First-principles data

GGA-PBEsol predicts that bcc lithium metal has a volume per atom of 20 Å3/atom. Experiment gives it a volume of 21.63 Å³/atom (293 K, diffraction).